Q: What does PET-OMAD-S (machine-learned potential) give for Zr3Te (space group Pm-3n)?
A: The longitudinal wave velocity of the polycrystalline aggregate is 4.521 km/s, the polycrystalline shear wave velocity is 2.400 km/s and the θ_D from the mean sound velocity is 288.6 K.

Task: estimate the r2SCAN+D3(BJ) result for BaCaO6RaTe (space group F-43m, No. 216).
Answer: E_form -2.7 eV per atom

Q: What does r2SCAN+D3(BJ) give for BaIr (space group R-3m, No. 166)?
A: The average volume per atom is 35 A^3/atom.

Q: What does DD-PBE0 give for AlBN2 (space group R3m, No. 160) (+1% biaxial strain in the (0001) plane)?
A: The theoretical smallest valence-to-conduction band gap at the same k-point is 5.690 eV.

Q: What does r2SCAN give for MgCdTe2 (space group P-4m2)?
A: The ω_max(Γ) of the simulation cell is 255.7 cm⁻¹ and the CdTe–MgTe mixing energy (F-43m endmembers as reference) is 2.075 meV atom⁻¹.

Q: What does HSE06 give for CN3Ta2V2 (space group Pmm2, No. 25) (remark: doubtful: it includes the strain energy of another functional's geometry)?
A: The E_form is -0.8 eV per atom.

Task: estimate the PBEsol result for Hf2WAl3 (space group R-3m).
Answer: C33 286.4 GPa, C44 110.3 GPa, ν_H 0.233, longitudinal wave velocity of the polycrystalline aggregate 5.312 km/s, polycrystalline shear wave velocity 3.135 km/s and θ_D from the mean sound velocity 400.6 K

Q: What does r2SCAN-L give for W2InGaO8 (space group Imm2) (at 3 GPa)?
A: The density of electronic states g(E) within roughly 0.4 eV on either side of the Fermi level is 0.451 states/eV per atom.

Q: What does MACE-MPA-0 (machine-learned potential) give for GaIrMgTi (space group F-43m, No. 216)?
A: The average volume per atom is 15 A^3/atom.

Task: estimate the r2SCAN result for CdF6NaRb (space group P312, No. 149) (+3% shear strain between [11-20] and [0001]).
Answer: mean distance to the closest neighbouring atom 2.157 Å and largest F–ligand distance in the first coordination shell 2.289 Å

Q: What does PBEsol give for CuSn2 (space group Fm-3m, No. 225)?
A: The longitudinal wave velocity of the polycrystalline aggregate is 3.446 km/s, the polycrystalline shear wave velocity is 1.273 km/s and the θ_D from the mean sound velocity is 154.3 K.

In experiments on ZnO2 (Pa-3), the band gap is 4.6 eV (nanostructure, optical absorption).
Task: estimate the PBEsol+D3 result for ZnO2 (space group Pa-3) (+1% biaxial strain in the (110) plane, other dimensions held).
Answer: theoretical band gap E_g 2.2 eV